First-principles data

crystal  space group  system  observed  method  remark  result
AlGaMgS3Te  #1  -  -  PET-OMat-S (machine-learned potential)  -  mean atomic volume 25.3 Å^3/atom
ZrHf3N3  #160  (11-20) face, d_slab = 8.0 Å  -  HSE06  doubtful: it includes the strain energy of another functional's geometry  surface energy 2.47 J/m^2
Sr2SnO4  Cmce  Te substituting for Sn, 1 in 4  undoped Sr2SnO4 (Cmce): optical gap 4.6 eV (roughly, at an unstated temperature, by optical absorption)  HSE06  -  computed widest DOS gap near the Fermi level EF 3.190 eV; computed electronic gap between occupied and empty levels 3.190 eV
CdAg2SiSe3Te  #8  Cu substituting for Cd, on 1 of 4 sublattice sites  -  PET-MAD-S 1.6 (machine-learned potential)  -  ΔE_sub 1.08 eV